Task: estimate the DFT-PBE result for tetragonal BaO2 (I4/mmm).
Answer: electron effective mass m* 0.59 mₑ

Task: estimate the SevenNet-0 (machine-learned potential) result for Ni2W3 (P4/mmm).
Answer: elastic constant C44 77.89 GPa, isotropic Poisson ratio (VRH) 0.434, longitudinal sound speed in the polycrystalline material 4.707 km/s, isotropic aggregate V_S 1.605 km/s and Θ_D (elastic) 225.5 K

Experimentally, FePd (P4/mmm) has an ordered moment of 3.01 μB (for Fe, extrapolated from room temperature to 0 K, by neutron diffraction).
Q: What does DFT (LDA) give for L10 FePd (P4/mmm) (spins ferromagnetic)?
A: The density of states N(E) averaged over approximately E_F ± 0.4 eV is 0.775 states/eV per atom, the degree of spin polarisation around E_F is -48.00 % and the largest local magnetic moment (spin contribution) is 2.790 Bohr magnetons.

Task: estimate the PET-MAD-S 1.6 (machine-learned potential) result for Cd6Se5Te (Cm) (-0.8% biaxial strain in the (100) plane).
Answer: total energy per atom referenced to zero strain 0.744 meV atom⁻¹ and average of the two in-plane principal stresses (tension taken as positive) -0.508 GPa

Q: What does DFT (LDA) give for Ti2SiGe (Pmmm)?
A: The E_f is -0.55 eV per atom.

Q: What does WC give for a 2D sheet of GeS (+1.2% biaxial strain in its plane)?
A: The calculated band gap E_g is 1.47 eV.

Q: What does LDA+SOC give for AlB2-type YB2 (P6/mmm)?
A: The density of states N(E) averaged over approximately E_F ± 0.2 eV is 0.334 states/eV per atom and the average v_F is 5.954 10⁵ m/s.

Task: estimate the DFT-PBEsol result for cubic Laves phase Ni2Sc (+1.8% shear strain between [110] and [001]).
Answer: density of states N(E) averaged over approximately E_F ± 0.2 eV 0.715 states/eV per atom, total energy per atom referenced to zero strain 1.143 meV atom⁻¹ and shearing stress (τ) 1.545 GPa

Experiment gives unstrained Li9Ge4 (Cmcm) a volume of 16.61 Å³/atom (diffraction).
Q: What does PET-MAD-S 1.6 (machine-learned potential) give for Li9Ge4 (P63/mmc) (-2.4% uniaxial strain along [0001])?
A: The atomic volume is 15.2 Å³/atom.

Task: estimate the GLLB-SC result for Cd2HgZnS4 (P3m1) (P3m1 order with 40% unlike pairs).
Answer: calculated band gap E_g 1.57 eV

Experiment gives Co3Ta (Pm-3m) a volume of 12.36 Å³/atom (diffraction).
Q: What does DFT-r2SCAN give for gamma′-Co3Ta?
A: The atomic volume is 11.7 Å³/atom.

Q: What does HSE06@PBE give for ZrAl2SrO6 (R32)?
A: The calculated band gap E_g is 5.54 eV.